C8H10N8O2 (P21/c): calculated and measured properties

Volume. In the lab it is 9.57 Å³/atom (173 K, diffraction). Calculations give 9.05 Å³/atom with r2SCAN+rVV10.